r2SCAN gives CdZnO2 (P3m1) (+2% biaxial strain in the (0001) plane) a theoretical E$_g$^dir of 0.438 eV. rev-vdW-DF2 predicts that Sr$_2$BiTaO$_6$ (Pmm2, #25) has a theoretical E$_g$^dir of 2.250 eV. PBE predicts that Cd3PBi (Pmm2) (remark: doubtful: it includes the strain energy of another functional's geometry) has a heat of formation of 0.10 eV/atom. PET-OMAD-S (machine-learned potential) gives Ga$_2$Al$_4$NAs$_5$ (P3m1, #156) a bulk elastic modulus of 76 GPa. PBEsol predicts that ordered Cd$_{0.25}$Mg$_{0.75}$S$_{0.625}$Se$_{0.375}$ (P3m1, #156) (biaxially strained by +1.5% in the (0001) plane) has a conduction-band effective mass of 0.20 m₀. PBEsol predicts that NbVO$_5$ (Cm, #8) has a lowest zone-centre optic mode frequency (negative when imaginary) of 80.70 cm-1, a mean high-frequency relative permittivity of 5.787 and a n$_{avg}$ (long-wavelength limit, mean over directions) of 2.406. PBEsol gives 24R-SiC (under biaxial strain of +1% in the (0001) plane, other dimensions fixed) a theoretical band-gap energy of 1.57 eV. Experimentally, unstrained SiC (24-layer polytype, R3m) has a band gap of 2.73 eV (the lowest indirect exciton gap, at an unstated temperature). SevenNet-0 (machine-learned potential) predicts that ordered Ge$_{0.5}$Si$_{0.5}$O$_2$ (I$\bar{4}$m2, #119) has a mean atomic volume of 9.8 Å^3/atom. PET-OMAD-S (machine-learned potential) predicts that AlCu (R$\bar{3}$m, #166) (+1.5% axial strain in the [0001] direction) has a strain-induced change in total energy of 2.714 meV atom⁻¹ and a σ$_{uniaxial}$ (tensile > 0) of 4.018 GPa. SevenNet-0 (machine-learned potential) predicts that HfO2 (Pca21) (-2% biaxial strain in the (001) plane) has a mean atomic volume of 10.9 Å^3/atom. In the lab, unstrained HfO2 (P21/c) shows a volume of 11.53 Å³/atom (diffraction). PBEsol gives AgCuSn$_2$ (P$\bar{3}$m1, #164) a density of states within about 0.4 eV of the Fermi energy of 0.336 states/eV per atom. PBE+U predicts that FeNi$_2$As$_2$O$_8$ (Cmce, #64) has a length of lattice vector a of 6.119 Å, a unit cell dimension b of 11.38 Å and a cell length c of 8.361 Å. GLLB-SC gives ordered W$_{0.5}$Mo$_{0.5}$Te$_2$ (Cm, #8) (under an applied pressure of 2 GPa) a theoretical band-gap energy of 0.92 eV. PBE+D3(BJ) gives In$_2$NSb (P$\bar{4}$m2, #115) (remark: without LO-TO splitting) a highest Γ-point phonon frequency of 390 cm-1. LDA gives Cr2OSe (P-4m2) (no spin) a length of lattice vector a of 3.132 Å, a cell length c of 5.496 Å, a mass per unit volume of 6.128 g/cm3 and a mean distance to the closest neighbouring atom of 1.959 Å. LDA predicts that InB5N6 (Cm) (remark: doubtful: it includes the strain energy of another functional's geometry) has a heat of formation of -1.26 eV/atom. GW (G₀W₀@PBE) gives ordered Ga$_{0.25}$Al$_{0.75}$N (P3m1, #156) (+0.8% axial strain in the [0001] direction) a theoretical E$_g$^dir of 4.930 eV. As measured, Ga0.25Al0.75N (alloy, P63mc) has a band gap of 5.2 eV (film, doped, 295 K, photoluminescence). LDA predicts that In$_5$GaSb$_6$ (P3m1, #156) has a heat of formation of -0.07 eV/atom. PBE gives BeSO$_4$ (F$\bar{4}$3m, #216) a heat of formation of -1.79 eV/atom. Experiment gives BeSO4 (α, I-4) a formation enthalpy of -288.05 kcal/mol (298 K). r2SCAN predicts that Mo2GeSi3 (Amm2) (+1.6% uniaxial strain along [100], other dimensions held) has a mean distance to the closest neighbouring atom of 2.600 Å, a shortest bond length from Mo to its first coordination sphere of 2.607 Å and a largest Mo–ligand distance in the first coordination shell of 2.707 Å. LDA predicts that SrSnO$_2$ (P4mm, #99) (remark: doubtful: it relaxed to a cell whose proportions differ from the given one's by over 8%) has a hole effective mass (harmonic mean over directions) of 0.598 m₀, an elastic stiffness coefficient c$_{11}$ of 115.7 GPa, an elastic stiffness coefficient c$_{12}$ of 128.2 GPa, an elastic stiffness coefficient c$_{13}$ of 56.59 GPa, an elastic stiffness coefficient c$_{33}$ of 50.85 GPa and an elastic stiffness coefficient c$_{44}$ of 37.14 GPa. PBEsol gives an atomically thin sheet of MoReS$_4$ (biaxial strain ε$_∥$ = +1.6%) (remark: doubtful: the average over energy may be far from the value at the Fermi level itself, and can even change the other way) a density of states within about 0.2 eV of the Fermi energy of 0.586 states/eV per atom. PBEsol predicts that InScO3 (R3c) has a heat of formation of -2.62 eV/atom. SevenNet-0 (machine-learned potential) gives Ba$_2$TiPbO$_6$ (P4/mmm, #123) a mean atomic volume of 14.8 Å^3/atom. LDA gives Pb$_3$SnTi$_2$O$_9$ (Cm, #8) a ⟨d$_{NN}$⟩ (Sn site, 6-fold coordination) of 2.042 Å. EAM (force field) predicts that CoAgCu (P3m1, #156) (shear strain of +1.5% between the [11$\bar{2}$0] and [0001] directions) has a strain-induced change in total energy of 0.325 meV atom⁻¹ and a shear stress τ of 0.507 GPa. r2SCAN predicts that KLaRu$_2$O$_6$ (I$\bar{4}$2m, #121) (biaxially strained by -1.5% in the (001) plane) has a length of lattice vector a of 5.432 Å, a cell length c of 8.078 Å, a mass per unit volume of 6.634 g/cm3, a mean distance to the closest neighbouring atom of 2.088 Å, a shortest bond length from Ru to its first coordination sphere of 1.962 Å and a largest Ru–ligand distance in the first coordination shell of 2.020 Å. PBE0@PBE predicts that SrPbHf$_2$O$_6$ (Pmm2, #25) has a theoretical E$_g$^dir of 5.489 eV. GFN1-xTB (tight binding) predicts that ordered Hf$_{0.25}$Zr$_{0.25}$Ti$_{0.5}$Se$_2$ (Pmm2, #25) (biaxially strained by -2% in the (001) plane) (remark: doubtful: it relaxed to a cell whose proportions differ from the given one's by over 8%) has a mean atomic volume of 24.0 Å^3/atom. LDA predicts that Cd$_6$S$_5$Se (P3m1, #156) has a mean atomic volume of 24.5 Å^3/atom. HSE06 gives PbHfN2 (P3m1) (on the lattice of PbTiN2) a theoretical band-gap energy of 1.27 eV. r2SCAN predicts that Li2IBr (P4/mmm) has an elastic stiffness coefficient c$_{33}$ of 43.02 GPa, an elastic stiffness coefficient c$_{44}$ of 16.77 GPa, a Poisson's ratio from the Hill-averaged bulk and shear moduli of 0.232, a longitudinal acoustic velocity (polycrystalline average) of 3.436 km s⁻¹, a polycrystalline shear wave velocity of 2.030 km s⁻¹ and a Θ$_D$ (elastic) of 231.2 K.